Computed values

Calculations on jacobsite (Mn ferrite) with HSE06, on the structure from r2SCAN+U yield an electronic permittivity of 5.33.

Calculations on mercuric tellurite (HgTeO₃) [P-1, #2] with r2SCANh yield an electronic permittivity of 4.46, a lowest optical vibration at Γ of 39 cm⁻¹ and a highest vibration at Γ, with the longitudinal shift of 760 cm⁻¹.

Calculations on bismuth orthoborate (BiBO₃) [P2₁/c, #14] with HSE yield an electronic permittivity of 3.87, a lowest optical vibration at Γ of 54 cm⁻¹, a highest vibration at Γ, with the longitudinal shift of 1377 cm⁻¹ and a mean frequency of the polar vibrations of 138 cm⁻¹.

Calculations on pyrophanite (manganese(II) titanate) with HSE06, on the structure from r2SCAN+U yield an electronic permittivity of 5.06.

With r²SCAN, we obtain for Na₈Si₇O₁₈ [R-3m, #166] an electronic permittivity of 2.53, a lowest optical vibration of 70 cm⁻¹, a highest vibration at Γ, with the longitudinal shift of 1181 cm⁻¹ and a polar coupling factor 1/ε∞ − 1/ε0 of 0.2668.

With r²SCAN, we obtain for magnesium indate (MgIn₂O₄) [Pnma, #62] an electronic permittivity of 4.17, a lowest optical vibration of -113 cm⁻¹ and a highest vibration at Γ, with the longitudinal shift of 702 cm⁻¹.

With r²SCAN, we obtain for cesium telluride (Cs₂Te₃) [Cmc2₁, #36] an electronic permittivity of 7.49.

Calculations on hafnium tin oxide (HfSnO₄) [Cmmm, #65] with r2SCANh yield an electronic permittivity of 3.99, a lowest optical vibration at Γ of 124 cm⁻¹ and a highest vibration at Γ, with the longitudinal shift of 792 cm⁻¹.

With HSE, we obtain for barium lanthanum tantalum oxide (Ba₂LaTaO₆) [C2/m, #12] an electronic permittivity of 4.08, a lowest optical vibration at Γ of 60 cm⁻¹ and a highest vibration at Γ, with the longitudinal shift of 793 cm⁻¹.

With HSE, we obtain for LiNbO3-type zinc tin trioxide [R3c, #161] an electronic permittivity of 4.03, a lowest optical vibration at Γ of 109 cm⁻¹ and a highest vibration at Γ, with the longitudinal shift of 718 cm⁻¹.

Calculations on BaBi2Nb2O9 [I4/mmm] with HSEsol yield an electronic permittivity of 5.57, a lowest optical vibration at Γ of -73 cm⁻¹ and a highest vibration at Γ, with the longitudinal shift of 827 cm⁻¹.

With r2SCAN0, we obtain for Ba3Dy4O9 [R32] an electronic permittivity of 3.56, a lowest optical vibration at Γ of 12 cm⁻¹ and a highest vibration at Γ, with the longitudinal shift of 691 cm⁻¹.

With r²SCAN, we obtain for MgMoN2 [P63/mmc] an electronic permittivity of 11.17, a lowest optical vibration at Γ of 124 cm⁻¹, a highest vibration at Γ, with the longitudinal shift of 799 cm⁻¹ and a mean frequency of the polar vibrations of 391 cm⁻¹.

With HSE, we obtain for barium metaniobate (BaNb₂O₆) [Pmma, #51] an electronic permittivity of 4.81, a lowest optical vibration at Γ of -234 cm⁻¹ and a highest vibration at Γ, with the longitudinal shift of 910 cm⁻¹.

Calculations on Y2CrO6 [I-42m] with r²SCAN yield an electronic permittivity of 4.05, a lowest optical vibration at Γ of 74 cm⁻¹, a highest vibration at Γ, with the longitudinal shift of 1049 cm⁻¹ and a mean frequency of the polar vibrations of 137 cm⁻¹.

With r2SCANh, we obtain for Li₃B₃As₂O₉ [P2₁/c, #14] an electronic permittivity of 3.09, a lowest optical vibration at Γ of 52 cm⁻¹ and a highest vibration at Γ, with the longitudinal shift of 1589 cm⁻¹.

With HSEsol, we obtain for cesium rubidium lutetium telluride (CsRb₂LuTe₃) [C2/m, #12] an electronic permittivity of 3.60, a lowest optical vibration at Γ of 23 cm⁻¹ and a highest vibration at Γ, with the longitudinal shift of 186 cm⁻¹.

Calculations on barium yttrium fluoride (Ba₂YF₇) [C2/c, #15] with r2SCAN0 yield an electronic permittivity of 2.39, a lowest optical vibration at Γ of 74 cm⁻¹ and a highest vibration at Γ, with the longitudinal shift of 449 cm⁻¹.

Calculations on AgFeV2O7 [P-1] with HSE06, on the structure from r2SCAN+U yield an electronic permittivity of 4.68.

Calculations on Li8TaO6 [P-1] with HSE06, on the structure from r2SCAN yield an electronic permittivity of 3.29.

Calculations on Ba₂AsCl [I4₁/amd, #141] with HSEsol yield an electronic permittivity of 5.92, a lowest optical vibration at Γ of 54 cm⁻¹ and a highest vibration at Γ, with the longitudinal shift of 184 cm⁻¹.

With r2SCANh, we obtain for lithium chlorosulfate (LiSO₃Cl) [C2/m, #12] an electronic permittivity of 2.14, a lowest optical vibration at Γ of 56 cm⁻¹ and a highest vibration at Γ, with the longitudinal shift of 1382 cm⁻¹.

Calculations on Mg₂GaPN₄ [Pmn2₁, #31] with r²SCAN yield an electronic permittivity of 4.36, a lowest optical vibration at Γ of 156 cm⁻¹, a highest vibration at Γ, with the longitudinal shift of 1023 cm⁻¹ and a mean frequency of the polar vibrations of 468 cm⁻¹.

Calculations on FeAs₂S₄ [Pnma, #62] with PBEsol+U, on the structure from r2SCAN yield an electronic permittivity of 11.15.

Measurements on Sr4Ti3O10 (I4/mmm) find an electronic permittivity of 4.7 (powder, infrared reflectivity fit). Calculations on n = 3 Ruddlesden–Popper Sr₄Ti₃O₁₀ with r²SCAN yield an electronic permittivity of 5.09.

With r²SCAN, we obtain for silicon monoselenide (SiSe) [Cmc2₁, #36] an electronic permittivity of 7.59.

With HSE, we obtain for calcium tungsten oxide (Ca₂WO₅) [P2₁/c, #14] an electronic permittivity of 3.91, a lowest optical vibration at Γ of -118 cm⁻¹ and a highest vibration at Γ, with the longitudinal shift of 892 cm⁻¹.

With HSE, we obtain for lithium zinc orthogermanate (Li₂ZnGeO₄) [Pc, #7] an electronic permittivity of 2.95, a lowest optical vibration at Γ of 120 cm⁻¹ and a highest vibration at Γ, with the longitudinal shift of 826 cm⁻¹.

With r²SCAN, we obtain for TiGeO₄ [I4₁md, #109] an electronic permittivity of 5.57, a lowest optical vibration at Γ of 61 cm⁻¹, a highest vibration at Γ, with the longitudinal shift of 831 cm⁻¹ and a mean frequency of the polar vibrations of 68 cm⁻¹.

Calculations on TlCr(SO₄)₂ [C2/m, #12] with HSE06, on the structure from r2SCAN+U yield an electronic permittivity of 2.94.

Calculations on Ba₂ZnTeO₆ [Fm-3m, #225] with r2SCAN0 yield an electronic permittivity of 3.76, a lowest optical vibration at Γ of 129 cm⁻¹ and a highest vibration at Γ, with the longitudinal shift of 756 cm⁻¹.

Calculations on barium strontium titanium oxide (Ba₇SrTi₈O₂₄) [I4mm, #107] with HSE yield an electronic permittivity of 4.91, a lowest optical vibration at Γ of -110 cm⁻¹ and a highest vibration at Γ, with the longitudinal shift of 813 cm⁻¹.